Computed values

We ran evGW0 on cubic potassium tantalate in Pm-3m, no. 221 (r2SCAN-optimized structure) and found that its calculated lowest direct bandgap is 4.82 eV. In experiments on it, the smallest direct gap is 4.15 eV (295 K, spectroscopic ellipsometry).
We ran hybrid DFT (HSE06) on green phase BaTm2CuO5 (remark: 4f levels left out) and found that its calculated lowest direct bandgap is 3.78 eV.
We ran r2SCAN0 on bismuthinite (bismuth sulfide) in Pnma, no. 62 (structure from r2SCAN with the rVV10 vdW correction) and found that its calculated lowest direct bandgap is 2.79 eV. As measured, Bi2S3 (Pnma) has a smallest direct gap of 1.7 eV (electrodeposited film).
When orthorhombic Cs2Cd3Te4 in Ibam, no. 72 is calculated with DFT (PBEsol), the calculated lowest direct bandgap is 1.56 eV. When Cs2Cd3Te4 (Ibam) is measured, the band gap is 2.45 eV (direct).
When gillespite (BaFeSi4O10) is calculated with B3LYP, the calculated lowest direct bandgap is 4.59 eV.
When monoclinic copper diphosphide in P2_1/c, no. 14 is calculated with r2SCAN+rVV10, the calculated lowest direct bandgap is 1.00 eV.
We ran AM05 on pyrite FeS2 in Pa-3 and found that its calculated lowest direct bandgap is 0.30 eV.
We ran HSE06+D3 on orthorhombic Ba2YInTe5 in Cmc2_1, no. 36 and found that its calculated lowest direct bandgap is 1.39 eV. When Ba2YInTe5 (Cmc21) is measured, the band gap is 1.36 eV (powder, diffuse reflectance).